First-principles data

1. HfCo2Sn (space group P42/mmc), FM ordering: MVS (remark: doubtful) net magnetization 0.50 μB/atom; vs expt.: HfCo2Sn (Fm-3m): saturation moment per atom = 0.5025 μB (polycrystal, SQUID magnetometry)
2. BiFeO3 (space group P4mm), -1.2% uniaxial strain along [110]: rev-vdW-DF2 net magnetization 0.00 μB/atom; vs expt.: BiFeO3 (perovskite): saturation moment per atom = 0.01 μB (in a saturating field, 5 K, weak ferromagnetism of canted antiferromagnet, epitaxial film, SQUID magnetometry)
3. Au7Co (space group Fm-3m), on the lattice of Ir7Co: hybrid DFT (HSE06) net magnetization 0.26 μB/atom
4. FePt3Pd12 (space group P4/mmm): DFT (r2SCAN) net magnetization 0.55 μB/atom
5. FeIr4Al3 (space group P4/mmm): hybrid DFT (HSE06) net magnetization 0.63 μB/atom
6. CuIn4AlO8 (space group F-43m): DFT (PBEsol) net magnetization 0.02 μB/atom
7. Sc2ZrTiCo4 (space group P4/mmm), +3.6% biaxial strain in the (100) plane, other dimensions held: r2SCAN+rVV10 (remark: doubtful) net magnetization 0.28 μB/atom
8. ZrVO4 (space group P2/c), FM ordering: hybrid DFT (HSE06) net magnetization 0.17 μB/atom
9. USb2 (space group P4/nmm), +0.5% uniaxial strain along [100]: WC net magnetization 0.00 μB/atom
10. U2Mn (space group P6/mmm): MS1 net magnetization 0.61 μB/atom
11. Zr3CrSe6 (space group R-3): DFT (r2SCAN) net magnetization 0.42 μB/atom
12. copper metavanadate (space group P-1), -2.4% equibiaxial strain in (001), other strain components zero: rMS-RPBEl net magnetization 0.11 μB/atom
13. ReF6 (space group R-3), at 2 GPa: DFT-LDA net magnetization 0.14 μB/atom
14. TaRuCoCu (space group Pmmm): DFT (r2SCAN) net magnetization 0.24 μB/atom
15. La4Ni3PtO10 (space group P-1), (001) biaxial strain, ε = -3%: hybrid DFT (HSE06) net magnetization 0.22 μB/atom
16. CrRh4 (space group I4/m), (001) biaxial strain, ε = -3%: MS-B86bl net magnetization 0.37 μB/atom
17. Y3Fe2Co6Ni (space group R-3m): DFT (PBEsol) net magnetization 0.89 μB/atom
18. Ni2CoAl3 (space group Cmmm), lattice fixed to that of Ru2CoAl3: DFT (PBEsol) net magnetization 0.09 μB/atom
19. Cd4MnPd5 (space group P4/mmm), spins ferromagnetic: v2-sregTM net magnetization 0.43 μB/atom
20. CeAg3As2 (space group P-3m1), lattice fixed to that of CeAg3Sb2: DFT (PBEsol) net magnetization 0.16 μB/atom
21. VMoS2Se2 (space group R3m): rev-vdW-DF2 net magnetization 0.13 μB/atom
22. ZnVO3 (space group C2/c), spins ferromagnetic: hybrid DFT (HSE06) net magnetization 0.20 μB/atom
23. SrFe2Se6 (space group P-31m), at p = 0.5 GPa: MS0 net magnetization 0.47 μB/atom
24. TiIrCo4 (space group F-43m), +2.4% [001] uniaxial strain: DFT (r2SCAN) (remark: doubtful) net magnetization 1.16 μB/atom
25. GdBi2O4Cl (space group P4/mmm), (001) biaxial strain, ε = -2%: LDA (VWN) net magnetization 0.88 μB/atom
26. Ba4NiAgO8 (space group Cmmm), +2% uniaxial strain along [100], other dimensions held: DFT (PBEsol) net magnetization 0.05 μB/atom
27. Mo4MnGaSe8 (space group F-43m): DFT-LDA (remark: doubtful: the smearing may have much effect on the result) net magnetization 0.29 μB/atom
28. Mn2Ga5 (space group P4/mbm), -1.5% biaxial strain in the (001) plane: hybrid DFT (HSE06) net magnetization 0.94 μB/atom; vs expt.: unstrained Mn2Ga5 (P4/mbm): saturation moment per atom = 0.3871 μB (magnetisation measurement)
29. Sr3MnO (space group Pm-3m): r2SCAN+rVV10 net magnetization 0.99 μB/atom
30. CoNi3Se4 (space group P-43m), -1.5% equibiaxial strain in (110), other strain components zero: DFT-LDA net magnetization 0.12 μB/atom
31. CrFe2Pd (space group Fm-3m): DFT (PBEsol) (remark: not the ground state; doubtful) net magnetization 0.77 μB/atom
32. ErLi2Au3 (space group P4/mmm): DFT-LDA (remark: not the ground state) net magnetization 0.39 μB/atom